formula; symmetry; system; measured; functional; remark; result
triclinic Se3SiTl2; P-1; -2.4% biaxial strain in the (001) plane; -; r2SCAN meta-GGA; without LO-TO splitting; highest-frequency Γ mode without LO–TO splitting 457 1/cm
orthorhombic PbSi2Sn3; Imm2; +2.4% biaxial strain in the (100) plane; -; HSE06 hybrid DFT; -; theoretical VBM–CBM gap 0.0 eV
Mg2Hg3S5; R-3m; -; -; r2SCAN meta-GGA; -; volume per atom 20 Å^3/atom
B2NP; Pmn21; at 9 GPa; -; PBE0; -; theoretical VBM–CBM gap 1.8 eV
rhombohedral AlIn2O6Sc; R-3; -; -; PET-OMat-S (machine-learned potential); -; "lowest zone-center optical phonon frequency (negative if imaginary) 98.47 1/cm; isotropic average of the lattice thermal conductivity tensor at room temperature 3.768 W m⁻¹ K⁻¹; κ_lat ⊥ c at room temperature 3.827 W m⁻¹ K⁻¹; κph ∥ c at room temperature 3.651 W m⁻¹ K⁻¹; directionally averaged lattice thermal conductivity at room temperature without isotope scattering 3.770 W m⁻¹ K⁻¹"
Mg2AlGeP; P21/m; -; -; LAK; doubtful: it includes the strain energy of another functional's geometry; ΔHf -0.3 eV per atom
YCo3B2; P6/mmm; at 10 GPa; YCo3B2 (P6/mmm) at ambient pressure: volume = 11.11 Å³/atom (diffraction); DFT (PBEsol); -; volume per atom 10 Å^3/atom
AsTe; I4/mmm; -; -; PET-OMat-S (machine-learned potential); -; volume per atom 28 Å^3/atom
Cd2Mg3S3Se2; R3m; -; -; r2SCAN meta-GGA; -; volume per atom 25 Å^3/atom
YScAlN3; P3m1; +1.6% uniaxial strain along [1-100]; -; rev-vdW-DF2; -; theoretical VBM–CBM gap 0.3 eV
tetragonal AlBHfTi2; P4/mmm; -; -; HSEsol; without LO-TO splitting; highest-frequency Γ mode without LO–TO splitting 731 1/cm
cubic Cu4PtTa; F-43m; -; -; r2SCAN meta-GGA; -; density of electronic states g(E) within roughly 0.2 eV on either side of the Fermi level 0.514 states/eV per atom
rhombohedral CGaOY; R-3m; -4.5% uniaxial strain along [1-100], other dimensions held; -; r2SCAN meta-GGA; -; low-frequency dielectric constant 18
monoclinic LiNa2Se3; Cm; -; -; r2SCAN meta-GGA; without LO-TO splitting; highest-frequency Γ mode without LO–TO splitting 334 1/cm
orthorhombic KNbO3; -; +2.25% shear strain between [001] and [100]; unstrained KNbO3 (orthorhombic perovskite, Amm2): highest zone-centre phonon = 602 cm⁻¹ (ceramic, 300 K, Raman scattering); r2SCAN meta-GGA; without LO-TO splitting; highest-frequency Γ mode without LO–TO splitting 608 1/cm
trigonal AlBP2; P3m1; at 1.5 GPa; -; DFT (PBEsol); -; "lowest zone-center optical phonon frequency (negative if imaginary) 116.2 1/cm; isotropic average of the lattice thermal conductivity tensor at room temperature 60.11 W m⁻¹ K⁻¹; κ_lat ⊥ c at room temperature 63.84 W m⁻¹ K⁻¹; κph ∥ c at room temperature 52.64 W m⁻¹ K⁻¹; directionally averaged lattice thermal conductivity at room temperature without isotope scattering 60.99 W m⁻¹ K⁻¹"